Hf2CSi [Imm2, no. 44], O_C, 1-in-8 replacement by DFT-PBEsol → substitution energy -3.3 eV
orthorhombic InS by DFT-PBEsol → V/N 23 Å^3/atom [experiment: volume 23.29 Å³/atom (diffraction)]